Within DFT (PBE), L12 PtNi3(111) surface in Pm-3m (6.2 Å thick film) (remark: doubtful: it includes the strain energy of another functional's geometry) is found to have a surface energy of 1.74 J/m².
A substitutional Co impurity (site 1 of 2) in 4H-Ag in P6_3/mmc (substituted fraction x = 1/36) was studied in DFT-LDA (remark: doubtful), where its density of states within about 0.4 eV of the Fermi level equals 0.372 states/eV per atom and its spin polarisation near the Fermi level equals -23.37 %.
A sheet of GeSb2Se2Te2 in R3m (1 layer) was studied in LAK, where its calculated band gap equals 0.89 eV.
Within SCAN, Ba2MoWO8 in I-4 (remark: doubtful) is found to have a mean electron mass of 2.03 electron masses.
monoclinic Al2ScGaN4 in Cm was studied in DFT-LDA, where its hole mass (harmonic mean over directions) equals 0.706 m_e.
Within DFT (PBEsol), tetragonal WP(100) surface in I4_1md (6.4 Å thick film) is found to have a mean distance to the nearest neighbour of 2.380 Å, a distance between the film's outermost nuclei of 5.091 Å and a shortest distance between two atoms of 2.257 Å.
monoclinic SiGe3O8 in C2 was studied in r2SCAN meta-GGA, where its mean electron mass equals 0.49 electron masses.
monoclinic Ge15Si in Pm was studied in DFT (PBE), where its lattice constant a equals 7.022 Å, its lattice constant b equals 4.059 Å, its lattice constant c equals 13.31 Å and its β of the conventional cell equals 90.01 °.
Within SevenNet-0 (machine-learned potential), cubic MgZnGa4O8 in F-43m is found to have a volume of 10.8 Å³ per atom.
marcasite FeTe2(001) surface (7.8 Å thick film) was studied in DFT (PBE) (remark: doubtful), where its surface energy equals 0.95 J/m².
Within PBE+D3(BJ), a sheet of HfTe2 in P-3m1 (1 layer) is found to have an energy of formation of -0.68 eV per atom.
Within PBE+D3, a freestanding sheet of monoclinic SnHgSe2 in Cm (3 ML) is found to have an electron affinity of 4.72 eV.
Within PET-OMat-S (machine-learned potential), NiAs-type BiNi(10-10) surface (3.6 Å thick film) is found to have a surface energy of 0.63 J/m².
The (001) surface of rock-salt HfC in Fm-3m (9.3 Å film) was studied in WC, where its density of states within about 0.2 eV of the Fermi level equals 0.156 states/eV per atom.
A sheet of graphite (C) in P63/mmc (2 layers) was studied in optB88-vdW, where its work function equals 4.50 eV. Experiment gives C (P63/mmc) a work function of 4.8 eV (film, 7 layers, Kelvin probe force microscopy in ultra-high vacuum).
Ca2Be4As3P in P1 was studied in r2SCAN meta-GGA, where its lattice constant a equals 3.842 Å, its lattice constant b equals 6.651 Å and its lattice constant c equals 7.758 Å.
A neutral Mg vacancy in normal spinel MgAl2O4 (28-site supercell) was studied in DFT-LDA, where its mean outward shift of the defect site's first shell of neighbours equals 0.091 Å and its largest shift of a host atom equals 0.097 Å.
NiCo2Ge2 in P3m1 was studied in PET-OMat-S (machine-learned potential), where its energy of formation equals -0.16 eV per atom.
Bi on the Pb site in monoclinic PbTiO3 in Pm (substituted fraction x = 1/6) was studied in DFT (PBE) (remark: doubtful), where its net spin moment of the cell equals 0.335 μB and its largest spin moment on one atom equals 0.065 μB.
Au2Cu in P-3m1 was studied in DFT (PBEsol), where its lattice constant a equals 2.832 Å and its lattice constant c equals 6.632 Å.
Within DFT (PBEsol), L10 NiFe(101) surface (8.1 Å thick film) is found to have a work function of 5.05 eV.
Within PBE0@PBE, monoclinic BiSb3Se3Te3 in Cm is found to have a calculated band gap of 0.78 eV.
Within DFT (PBEsol), orthorhombic Ag5NiSn2 in Pmm2 is found to have a lattice constant a of 4.624 Å, a lattice constant b of 5.745 Å, a lattice constant c of 5.170 Å, a density of 10.10 g/cm³, a mean distance to the nearest neighbour of 2.797 Å and a mean distance from Ni to its 12 nearest neighbours of 2.876 Å.
Within PBE+D3(BJ), hexagonal NbMo3Se8 in P-6m2 is found to have a lattice constant a of 3.313 Å and a lattice constant c of 25.32 Å.